Within r2SCAN+rVV10, orthorhombic ThP$_2$ (Pnma, #62) is found to have an average volume per atom of 22 Å^3/atom.
Within r2SCAN meta-GGA, monoclinic Tl$_2$ZnF$_4$ (C2/m, #12) is found to have an average volume per atom of 16 Å^3/atom.
Within VASP (PBEsol with hybrid band edges), arsenic-doped ZnTe with a dopant concentration of 10^20.2 cm⁻³, annealed at 500 °C after growth at 1000 °C, an anion share of 0.3 and a hydrogen partial pressure of 10^−1 bar is found to have a log10 of the hole concentration in cm⁻³ of 20.04, a log₁₀(solubility/cm⁻³) of 19.50 and a chemical-potential supersaturation of 0.332 eV.
hexagonal KY$_2$Ga$_6$ (P6/mmm, #191) was studied in DFT (PBE), where its net magnetization equals 0.0 μB/atom.
Within vdW-DF-cx, rhombohedral CsIF$_6$ (cesium hexafluoroiodate(V)) (R$\bar{3}$, #148) is found to have an enthalpy of formation of -2.0 eV per atom.
Within r2SCAN+rVV10, monoclinic SnNOF$_5$ (Cc, #9) is found to have a ρ$_{calc}$ of 3.47 g/cm3, a ΔE vs. competing phases of -44 meV/atom and an E$_{coh}$ of 3.85 eV per atom.
Within r2SCAN meta-GGA, Ca3Cu2Si2 (R-3m) is found to have an enthalpy of formation of -0.4 eV per atom.
trigonal K$_2$Si$_4$O$_9$ (potassium tetrasilicate) (P$\bar{3}$, #147) (face: (0 0 1)) was studied in r2SCAN, with faces that PET-OMat relaxed and DFT didn't, where its nanoparticle formation energy at a size of 5 nm, from slabs relaxed only with a machine-learned interatomic potential equals -2.758 eV per atom.
the Os(0001) surface under +1% strain at 25 °C and 10 Pa was studied in VASP (RPBE) (remark: counted from water less hydrogen), where its energy of adsorbed oxygen equals 0.00 eV.
Within r2SCAN+rVV10, half-Heusler TiIrAs (F$\bar{4}$3m, #216) is found to have a net magnetization of 0.0 μB/atom.
hexagonal SmCdSn (P$\bar{6}$2m, #189) was studied in r2SCAN meta-GGA, where its enthalpy of formation equals -0.6 eV per atom.
Within r2SCAN meta-GGA, rhombohedral Mg$_2$Pt$_3$Ge (R$\bar{3}$m, #166) is found to have a calculated energy gap of 0.0 eV.
rhombohedral Sm$_2$PaPO$_4$ (R$\bar{3}$m, #166) was studied in r2SCAN meta-GGA (remark: 4f moments left out), where its net magnetization equals 0.0 μB/atom.
Within the learned potential PET-MAD (on structures that it relaxed and DFT didn't), La2Sn2O7 (Fd-3m) (ion: Cu, by: interstitial) is found to have a MLIP-predicted E$_m$(Cu_i) of 1.63 eV and a 3D migration barrier of interstitial Cu (machine-learning potential) of 1.63 eV.
Within r2SCAN+rVV10, TlCu3O2 (R-3m) is found to have an average volume per atom of 16 Å^3/atom.
Within DFT (PBE), rhombohedral NbRh$_4$ (R$\bar{3}$m, #166) is found to have a net magnetization of 0.0 μB/atom.
CuI, doped with 10^15.1 cm⁻³ S and 10^15 cm⁻³ Cd, grown at 350 °C with anion share 0.75 was studied in HSE (33% exact exchange) defect energies in mass action, where its log10 of the hole concentration in cm⁻³ equals 20.12, its log10(compensating charge concentration [cm^-3]) equals 13.91, its log₁₀(solubility/cm⁻³) equals 17.57 and its chemical-potential supersaturation equals -0.306 eV.
hexagonal GdOCl (gadolinium oxychloride) (P$\bar{6}$m2, #187) was studied in r2SCAN meta-GGA, where its largest site-resolved magnetic moment equals 6.81 μ_B, its magnetisation μ$_{0M}$ equals 0.00 T and its lowest energy among non-FM spin configurations, referenced to FM equals -1 meV per magnetic atom.
GaAs:Be (N_Be = 10^19.15 cm⁻³, T$_{growth}$ = 1000 °C, anion share = 0.3) was studied in VASP (PBEsol with hybrid band edges) (remark: in holes, at the solubility limit), where its log10 of the doping limit in cm⁻³ equals 20.03.
monoclinic Pd$_2$Pt$_3$Ga (C2/m, #12) was studied in r2SCAN meta-GGA, where its net magnetization equals 0.0 μB/atom.
monoclinic ScCF (C2/m, #12) was studied in r2SCAN+rVV10, where its enthalpy of formation equals -2.1 eV per atom.
The (001) surface of NdNi2Si2 (I4/mmm) was studied in RPBE, where its RPBE-calculated nitrogen adsorption energy ΔE_N* equals -0.90 eV.
Zn in Al24Ga12N36 was studied in HSE06 with charge correction, and PBE+U band edges corrected to HSE06, where its E$_t$ − E$_v$ equals 0.7935 eV.
Within optB86b-vdW, trigonal ZrCl (zirconium monochloride) (P$\bar{3}$m1, #164) is found to have an average volume per atom of 22 Å^3/atom. When ZrCl (R-3m) is measured, the volume is 22.37 Å³/atom (diffraction).
GaAs:Zn (N_Zn = 10^18 cm⁻³, T$_{growth}$ = 650 °C, anion share = 0.3) was studied in our DFT code (r2SCAN) (remark: in holes, at the solubility limit), where its log10 of the doping limit in cm⁻³ equals 20.16.
Within r2SCAN+rVV10, tetragonal Ca$_2$PCl (I4$_1$/amd, #141) is found to have an enthalpy of formation of -2.0 eV per atom.
ZnTe:P (N_P = 10^18.3 cm⁻³, T$_{growth}$ = 625 °C, anion share = 0.8) was studied in our DFT code (r2SCAN), where its log10 of the hole concentration in cm⁻³ equals 18.26, its acceptor depth equals 0.0447 eV and its chemical-potential supersaturation equals -0.265 eV.
NV⁻ in diamond with back Si+Si+Si, 1.1% ¹³C and 4.7% ²⁹Si was studied in our DFT code (PBE, 216 sites) and PyCCE, where its number of nuclear spins usable as memories per center equals 0.448, its FID time T2* equals 1.32 µs and its spin coherence time T$_2$ equals 0.902 ms.
Within r2SCAN meta-GGA, orthorhombic Ni$_4$SiP (Pmn2$_1$, #31) is found to have an average volume per atom of 11 Å^3/atom.
orthorhombic SrCa$_2$Pd (Cmcm, #63) was studied in BEEF-vdW, where its enthalpy of formation equals -0.4 eV per atom.
The (11$\bar{2}$0) face of wurtzite copper(I) hydride was studied in r2SCAN+rVV10, where its surface energy per unit area equals 0.8 J/m².
orthorhombic SrPdGa (Pnma, #62) was studied in r2SCAN meta-GGA, where its average volume per atom equals 22 Å^3/atom.